Calculated properties

Calculations on Ba2O6SnTi [P4/mmm] ([110] axis strained by +4.5%, remaining dimensions unchanged) with LAK (remark: doubtful) yield an electron effective mass of 0.83 electron masses.
With DFT (PBEsol), we obtain for orthorhombic zinc monoantimonide [Pbca] (-1% uniaxial deformation along [100]) a volume of 23.6 Å³ per atom. When unstrained ZnSb (Pbca) is measured, the volume is 24.41 Å³/atom (diffraction).
With GFN1-xTB (tight binding), we obtain for alpha-bismuth selenide (+3% (0001) biaxial strain, out-of-plane dimension fixed) a lowest optical phonon at the zone centre (negative if imaginary) of 19.37 cm⁻¹.
With DFT (PBE), we obtain for Ag3Ir2LiO6 [C2/m] (-3% uniaxial deformation along [010]) a volume of 12.9 Å³ per atom. Experimentally, unstrained Ag3Ir2LiO6 (C2/m) has a volume of 12.60 Å³/atom (298 K, diffraction).
Calculations on gadolinium oxybromide [P4/nmm] (-3% (001) biaxial strain) with RPBE+D3(BJ) yield a magnetic moment of 2.33 μB per atom.
Calculations on GeO8Si3 [Immm] (under +6.75% shear between [010] and [100]) with DFT (PBE) yield an energy relative to the unstrained cell of 25.45 meV/atom and a shear stress of 14.20 GPa.
With r2SCAN+rVV10, we obtain for Ga8Y3 [Immm] a volume of 19.6 Å³ per atom.
With DFT (PBEsol), we obtain for PbSn9 [C2] (under 1 GPa) a calculated band gap of 0.00 eV.
Calculations on GeSi4C5 [R3m] with DFT-LDA yield a density of states within about 0.2 eV of the Fermi level of 0.162 states/eV per atom.
Calculations on titanium monosilicide [Cmmm] with DFT (PBE) yield a bulk modulus of 130 GPa.
With DFT (PBE), we obtain for C3Nb2W [P-3m1] (+1% (0001) biaxial strain) a volume of 11.1 Å³ per atom.
Calculations on KSnS2 [R-3m] (+2% uniaxial strain along [0001]) with DFT (PBEsol) yield a mean transverse strain of -0.654 %.
With DFT (PBEsol), we obtain for CoGeNiSi [Pmm2] (+2.4% (010) biaxial strain, out-of-plane dimension fixed) a density of states within about 0.2 eV of the Fermi level of 0.452 states/eV per atom, a mean Fermi velocity of 3.448 10⁵ m/s, a spin polarisation near the Fermi level of -40.20 %, a largest spin moment on one atom of 0.365 μB, an energy relative to the unstrained cell of 13.71 meV/atom and a mean in-plane stress, positive in tension of 8.481 GPa.
Calculations on Cs2F6InRb [Fm-3m] with RPBE yield a calculated band gap of 5.60 eV.
With RPBE, we obtain for BiSn [Fm-3m] (+2% uniaxial deformation along [110]) (remark: doubtful: the k-mesh, or the interpolation on it, may be too coarse) a density of states within about 0.2 eV of the Fermi level of 0.653 states/eV per atom and a mean Fermi velocity of 12.12 10⁵ m/s.
Calculations on SrMnSn2 [I4/mmm] with MACE-MPA-0 (machine-learned potential) (remark: not the ground state) yield a bulk modulus of 34 GPa.
With HSE06@PBE, we obtain for Ga5AlAs6 [Cm] (+0.75% biaxial strain in the (001) plane) a calculated band gap of 0.92 eV.
With DFT (PBE), we obtain for spinel CdIn2O4 [Fd-3m] a lattice constant a of 9.332 Å, a density of 6.638 g/cm³ and a mean distance to the nearest neighbour of 2.219 Å. Experimentally, it has a = 9.165 Å (spinel) and a density of 6.92 g/cm³ (spinel, powder).
With r2SCAN+D3(BJ), we obtain for 1T'-tantalum ditelluride [C2/m] (-1% (001) biaxial strain) a density of states within about 0.2 eV of the Fermi level of 0.343 states/eV per atom, an energy relative to the unstrained cell of 1.693 meV/atom and a mean in-plane stress, positive in tension of -1.046 GPa.
Calculations on BiFTe [P6_3mc] with PET-MAD-S 1.6+D3(BJ) (machine-learned potential) yield a bulk modulus of 31 GPa.
Calculations on zinc oxide [F-43m] with PBE0 yield a calculated band gap of 2.98 eV. Experimentally, ZnO (F-43m) has a band gap of 3.27 eV (zinc blende).
Calculations on Ru2SSb [Pmm2] with SevenNet-0 (machine-learned potential) (remark: doubtful: it relaxed to a cell whose proportions differ from the given one's by over 8%) yield a lowest optical phonon at the zone centre (negative if imaginary) of -103.9 cm⁻¹.
Calculations on C6Si5Sn [P3m1] (-2.4% (0001) biaxial strain, out-of-plane dimension fixed) with TPSS yield an electron effective mass of 0.51 electron masses.
With DFT (r2SCAN), we obtain for Si3As3N [P63/m] (+3% biaxial strain in the (0001) plane, other dimensions held) a mean distance to the nearest neighbour of 2.039 Å, a shortest distance from As to its first shell of neighbours of 2.395 Å and a longest distance from As to its first shell of neighbours of 2.452 Å.
Calculations on Ba2O6TiZr [P4/mmm] with DFT-LDA yield a calculated smallest direct gap of 1.950 eV.
With DFT (PBEsol), we obtain for SeTe3Zn4 [P3m1] a formation energy of -0.44 eV per atom.
Calculations on N2VZr [Pmm2] with DFT (PBEsol) yield a magnetic moment of 0.05 μB per atom.
With DFT (PBEsol), we obtain for chromium disulfide [Fd-3m] (+1.5% (001) biaxial strain) a density of 3.780 g/cm³, a mean distance to the nearest neighbour of 2.315 Å, a shortest distance from S to its first shell of neighbours of 2.315 Å, a longest distance from S to its first shell of neighbours of 2.328 Å and a strain normal to the (001) plane of -1.487 %.
With DFT (PBEsol), we obtain for GeNi3Pt3Si5 [Pm] a shortest distance from Si to its first shell of neighbours of 2.346 Å and a longest distance from Si to its first shell of neighbours of 3.020 Å.
With BLYP, we obtain for HfMo3N6Ti2 [P3m1] a calculated band gap of 0.00 eV.
Calculations on HfSn2SiO8 [Cmmm] (+3% biaxial strain in the (001) plane, other dimensions held) with DFT (PBE) yield a hole mass (harmonic mean over directions) of 2.098 m_e, an energy relative to the unstrained cell of 23.39 meV/atom and a mean in-plane stress, positive in tension of 9.830 GPa.
Calculations on Hf2ZrWSi4 [Pmmm] (at 12 GPa) with DFT (PBE) yield a calculated band gap of 0.00 eV.